{"formula": "olivine-type Mg2SiSe4", "xc": "Boltzmann equation in r²SCAN", "coherence fraction κC/(κP + κC) at 300 K from r2SCAN BTE calculations [%]": 8.29, "ratio of the largest to the smallest principal lattice thermal conductivity at 300 K calculated with r2SCAN": 2.02, "minimum over directions of the r2SCAN lattice thermal conductivity (LTC) at 300 K [W m⁻¹ K⁻¹]": 1.96, "mean phonon Γ/ω (r2SCAN, 300 K) [%]": 2.1, "average κL at 300 K (BTE, r2SCAN) [W m⁻¹ K⁻¹]": 2.82}
{"formula": "Ba3W2O9", "sg": "R-3c", "xc": "Boltzmann equation in r²SCAN", "coherence fraction κC/(κP + κC) at 300 K from r2SCAN BTE calculations [%]": 23.59, "ratio of the largest to the smallest principal lattice thermal conductivity at 300 K calculated with r2SCAN": 1.18, "minimum over directions of the r2SCAN lattice thermal conductivity (LTC) at 300 K [W m⁻¹ K⁻¹]": 1.39, "mean phonon Γ/ω (r2SCAN, 300 K) [%]": 3.8, "average κL at 300 K (BTE, r2SCAN) [W m⁻¹ K⁻¹]": 1.47}
{"formula": "LiGaSe2", "sg": "Pna21", "xc": "Boltzmann equation in r²SCAN+rVV10", "coherence fraction κC/(κP + κC) at 300 K from r2SCAN BTE calculations [%]": 1.30, "lattice thermal conductivity anisotropy ratio κ_max/κ_min at 300 K (BTE, r2SCAN)": 1.19, "minimum principal component of κph(300 K) from the BTE at the r²SCAN level [W m⁻¹ K⁻¹]": 6.88, "average frequency-normalised phonon linewidth at 300 K (Boltzmann transport, r2SCAN) [%]": 0.99, "average κL at 300 K (BTE, r2SCAN) [W m⁻¹ K⁻¹]": 7.45}
{"formula": "zircon-type thulium orthovanadate", "xc": "Boltzmann equation in r²SCAN", "coherence fraction κC/(κP + κC) at 300 K from r2SCAN BTE calculations [%]": 4.89, "lattice thermal conductivity anisotropy ratio κ_max/κ_min at 300 K (BTE, r2SCAN)": 1.23, "minimum principal component of κph(300 K) from the BTE at the r²SCAN level [W m⁻¹ K⁻¹]": 6.89, "average frequency-normalised phonon linewidth at 300 K (Boltzmann transport, r2SCAN) [%]": 2.25, "average κL at 300 K (BTE, r2SCAN) [W m⁻¹ K⁻¹]": 7.41, "average lattice thermal conductivity at 300 K for a grain size of 20 nm (r2SCAN) [W m⁻¹ K⁻¹]": 3.42}
{"formula": "MgAl10O16", "sg": "R3m", "xc": "Boltzmann equation in r²SCAN", "coherence fraction κC/(κP + κC) at 300 K from r2SCAN BTE calculations [%]": 6.02, "lattice thermal conductivity anisotropy ratio κ_max/κ_min at 300 K (BTE, r2SCAN)": 1.03, "minimum principal component of κph(300 K) from the BTE at the r²SCAN level [W m⁻¹ K⁻¹]": 25.18, "mean phonon Γ/ω (r2SCAN, 300 K) [%]": 0.8, "average κL at 300 K (BTE, r2SCAN) [W m⁻¹ K⁻¹]": 25.75}
{"formula": "In2GeTe", "sg": "I-42d", "xc": "Boltzmann equation in r²SCAN+rVV10", "coherence fraction κC/(κP + κC) at 300 K from r2SCAN BTE calculations [%]": 1.86, "lattice thermal conductivity anisotropy ratio κ_max/κ_min at 300 K (BTE, r2SCAN)": 1.15, "minimum principal component of κph(300 K) from the BTE at the r²SCAN level [W m⁻¹ K⁻¹]": 4.90, "average frequency-normalised phonon linewidth at 300 K (Boltzmann transport, r2SCAN) [%]": 1.04, "average κL at 300 K (BTE, r2SCAN) [W m⁻¹ K⁻¹]": 5.39}
{"formula": "InSiTe3", "sg": "P-31m", "xc": "Boltzmann equation in r²SCAN+rVV10", "coherence fraction κC/(κP + κC) at 300 K from r2SCAN BTE calculations [%]": 5.27, "lattice thermal conductivity anisotropy ratio κ_max/κ_min at 300 K (BTE, r2SCAN)": 2.75, "minimum principal component of κph(300 K) from the BTE at the r²SCAN level [W m⁻¹ K⁻¹]": 0.90, "average frequency-normalised phonon linewidth at 300 K (Boltzmann transport, r2SCAN) [%]": 2.23, "average κL at 300 K (BTE, r2SCAN) [W m⁻¹ K⁻¹]": 1.95, "expt.": "InSiTe3 (P-3): thermal conductivity 0.75 W/(m K) (polycrystal, 95% dense, 295 K, laser flash)"}
{"formula": "LiVF4", "sg": "P21/c", "xc": "Boltzmann equation in r²SCAN", "coherence fraction κC/(κP + κC) at 300 K from r2SCAN BTE calculations [%]": 11.89, "average frequency-normalised phonon linewidth at 300 K (Boltzmann transport, r2SCAN) [%]": 4.37}
{"formula": "kesterite-type Ag2ZnGeS4", "xc": "Boltzmann equation in r²SCAN+rVV10", "coherence fraction κC/(κP + κC) at 300 K from r2SCAN BTE calculations [%]": 19.49, "lattice thermal conductivity anisotropy ratio κ_max/κ_min at 300 K (BTE, r2SCAN)": 1.26, "minimum principal component of κph(300 K) from the BTE at the r²SCAN level [W m⁻¹ K⁻¹]": 0.57, "average frequency-normalised phonon linewidth at 300 K (Boltzmann transport, r2SCAN) [%]": 4.32, "average κL at 300 K (BTE, r2SCAN) [W m⁻¹ K⁻¹]": 0.67}
{"formula": "germanium(IV) sulfide", "sg": "P42/nmc", "xc": "Boltzmann equation in r²SCAN+D4", "coherence fraction κC/(κP + κC) at 300 K from r2SCAN BTE calculations [%]": 1.00, "average κL at 300 K (BTE, r2SCAN) [W m⁻¹ K⁻¹]": 26.28, "mean phonon Γ/ω (r2SCAN+vdW, 300 K) [%]": 0.8, "minimum principal component of κph(300 K) from the BTE at the r²SCAN level [W m⁻¹ K⁻¹]": 1.13, "maximum-to-minimum directional phonon thermal conductivity ratio at 300 K from vdW-corrected r²SCAN": 34.54}
{"formula": "Mg2CdZnSe4", "sg": "I-42m", "xc": "Boltzmann equation in r²SCAN+rVV10", "coherence fraction κC/(κP + κC) at 300 K from r2SCAN BTE calculations [%]": 1.30, "lattice thermal conductivity anisotropy ratio κ_max/κ_min at 300 K (BTE, r2SCAN)": 1.21, "minimum principal component of κph(300 K) from the BTE at the r²SCAN level [W m⁻¹ K⁻¹]": 6.27, "average frequency-normalised phonon linewidth at 300 K (Boltzmann transport, r2SCAN) [%]": 0.92, "average κL at 300 K (BTE, r2SCAN) [W m⁻¹ K⁻¹]": 7.16}
{"formula": "YScSe3", "sg": "Cmcm", "xc": "Boltzmann equation in r²SCAN", "coherence fraction κC/(κP + κC) at 300 K from r2SCAN BTE calculations [%]": 10.11, "lattice thermal conductivity anisotropy ratio κ_max/κ_min at 300 K (BTE, r2SCAN)": 1.88, "minimum principal component of κph(300 K) from the BTE at the r²SCAN level [W m⁻¹ K⁻¹]": 1.59, "mean phonon Γ/ω (r2SCAN, 300 K) [%]": 2.5, "average κL at 300 K (BTE, r2SCAN) [W m⁻¹ K⁻¹]": 2.07}
{"formula": "AgMgAlTe3", "sg": "Cm", "xc": "Boltzmann equation in r²SCAN+rVV10", "coherence fraction κC/(κP + κC) at 300 K from r2SCAN BTE calculations [%]": 2.84, "lattice thermal conductivity anisotropy ratio κ_max/κ_min at 300 K (BTE, r2SCAN)": 1.57, "minimum principal component of κph(300 K) from the BTE at the r²SCAN level [W m⁻¹ K⁻¹]": 1.79, "average frequency-normalised phonon linewidth at 300 K (Boltzmann transport, r2SCAN) [%]": 2.40, "mean phonon thermal conductivity κph at 300 K calculated using r2SCAN with van der Waals corrections [W m⁻¹ K⁻¹]": 2.2}
{"formula": "Ba2YInSe5", "sg": "Cmc21", "xc": "Boltzmann equation in r²SCAN+rVV10", "coherence fraction κC/(κP + κC) at 300 K from r2SCAN BTE calculations [%]": 8.24, "lattice thermal conductivity anisotropy ratio κ_max/κ_min at 300 K (BTE, r2SCAN)": 2.96, "minimum principal component of κph(300 K) from the BTE at the r²SCAN level [W m⁻¹ K⁻¹]": 0.99, "average frequency-normalised phonon linewidth at 300 K (Boltzmann transport, r2SCAN) [%]": 1.46, "average κL at 300 K (BTE, r2SCAN) [W m⁻¹ K⁻¹]": 1.74, "direction-averaged lattice thermal conductivity κL for 20 nm grains at 300 K from dispersion-corrected r2SCAN [W m⁻¹ K⁻¹]": 0.916}
{"formula": "K3Nb8O21", "sg": "P63/mcm", "xc": "Boltzmann equation in r²SCAN", "coherence fraction κC/(κP + κC) at 300 K from r2SCAN BTE calculations [%]": 46.71, "average frequency-normalised phonon linewidth at 300 K (Boltzmann transport, r2SCAN) [%]": 5.85}
{"formula": "iron cobaltite", "sg": "Imma", "xc": "Boltzmann equation in r²SCAN", "coherence fraction κC/(κP + κC) at 300 K from r2SCAN BTE calculations [%]": 1.38, "average frequency-normalised phonon linewidth at 300 K (Boltzmann transport, r2SCAN) [%]": 1.29}
{"formula": "Cu2Te", "sg": "C2/m", "xc": "Boltzmann equation in r²SCAN+rVV10", "coherence fraction κC/(κP + κC) at 300 K from r2SCAN BTE calculations [%]": 11.28, "mean phonon Γ/ω (r2SCAN+vdW, 300 K) [%]": 5.7}
{"formula": "GaS2", "sg": "P-1", "xc": "Boltzmann equation in r²SCAN+D4", "coherence fraction κC/(κP + κC) at 300 K from r2SCAN BTE calculations [%]": 1.35, "average κL at 300 K (BTE, r2SCAN) [W m⁻¹ K⁻¹]": 6.67, "mean phonon Γ/ω (r2SCAN+vdW, 300 K) [%]": 1.8, "minimum principal component of κph(300 K) from the BTE at the r²SCAN level [W m⁻¹ K⁻¹]": 1.09, "maximum-to-minimum directional phonon thermal conductivity ratio at 300 K from vdW-corrected r²SCAN": 10.7}
{"formula": "ZnAlAsSe", "sg": "R3m", "xc": "Boltzmann equation in r²SCAN", "coherence fraction κC/(κP + κC) at 300 K from r2SCAN BTE calculations [%]": 0.30, "lattice thermal conductivity anisotropy ratio κ_max/κ_min at 300 K (BTE, r2SCAN)": 1.18, "minimum principal component of κph(300 K) from the BTE at the r²SCAN level [W m⁻¹ K⁻¹]": 16.26, "average frequency-normalised phonon linewidth at 300 K (Boltzmann transport, r2SCAN) [%]": 0.68, "average κL at 300 K (BTE, r2SCAN) [W m⁻¹ K⁻¹]": 18.25}
{"formula": "CaCu2O4", "sg": "I41/a", "xc": "Boltzmann equation in r²SCAN", "coherence fraction κC/(κP + κC) at 300 K from r2SCAN BTE calculations [%]": 1.96, "lattice thermal conductivity anisotropy ratio κ_max/κ_min at 300 K (BTE, r2SCAN)": 1.33, "minimum over directions of the r2SCAN lattice thermal conductivity (LTC) at 300 K [W m⁻¹ K⁻¹]": 15.0, "average frequency-normalised phonon linewidth at 300 K (Boltzmann transport, r2SCAN) [%]": 0.96, "average κL at 300 K (BTE, r2SCAN) [W m⁻¹ K⁻¹]": 16.67}
{"formula": "K2SnTe5", "sg": "I4/mcm", "xc": "Boltzmann equation in r²SCAN+rVV10", "coherence fraction κC/(κP + κC) at 300 K from r2SCAN BTE calculations [%]": 14.00, "lattice thermal conductivity anisotropy ratio κ_max/κ_min at 300 K (BTE, r2SCAN)": 2.12, "minimum principal component of κph(300 K) from the BTE at the r²SCAN level [W m⁻¹ K⁻¹]": 0.55, "average frequency-normalised phonon linewidth at 300 K (Boltzmann transport, r2SCAN) [%]": 3.00, "mean phonon thermal conductivity κph at 300 K calculated using r2SCAN with van der Waals corrections [W m⁻¹ K⁻¹]": 0.76}
{"formula": "GaAl2N3", "sg": "Cm", "xc": "Boltzmann equation in r²SCAN", "coherence fraction κC/(κP + κC) at 300 K from r2SCAN BTE calculations [%]": 0.00, "lattice thermal conductivity anisotropy ratio κ_max/κ_min at 300 K (BTE, r2SCAN)": 1.48, "minimum principal component of κph(300 K) from the BTE at the r²SCAN level [W m⁻¹ K⁻¹]": 105.78, "mean phonon Γ/ω (r2SCAN, 300 K) [%]": 0.3, "average κL at 300 K (BTE, r2SCAN) [W m⁻¹ K⁻¹]": 129.26}
{"formula": "In2(CN2)3", "sg": "R-3c", "xc": "Boltzmann equation in r²SCAN", "coherence fraction κC/(κP + κC) at 300 K from r2SCAN BTE calculations [%]": 9.52, "lattice thermal conductivity anisotropy ratio κ_max/κ_min at 300 K (BTE, r2SCAN)": 2.00, "minimum principal component of κph(300 K) from the BTE at the r²SCAN level [W m⁻¹ K⁻¹]": 3.34, "average frequency-normalised phonon linewidth at 300 K (Boltzmann transport, r2SCAN) [%]": 2.51, "average κL at 300 K (BTE, r2SCAN) [W m⁻¹ K⁻¹]": 4.45, "average lattice thermal conductivity at 300 K for a grain size of 20 nm (r2SCAN) [W m⁻¹ K⁻¹]": 2.3}
{"formula": "SrAs2O6", "sg": "P63/mcm", "xc": "Boltzmann equation in r²SCAN", "coherence fraction κC/(κP + κC) at 300 K from r2SCAN BTE calculations [%]": 2.38, "lattice thermal conductivity anisotropy ratio κ_max/κ_min at 300 K (BTE, r2SCAN)": 2.32, "minimum over directions of the r2SCAN lattice thermal conductivity (LTC) at 300 K [W m⁻¹ K⁻¹]": 8.10, "average frequency-normalised phonon linewidth at 300 K (Boltzmann transport, r2SCAN) [%]": 0.91, "average κL at 300 K (BTE, r2SCAN) [W m⁻¹ K⁻¹]": 15.24}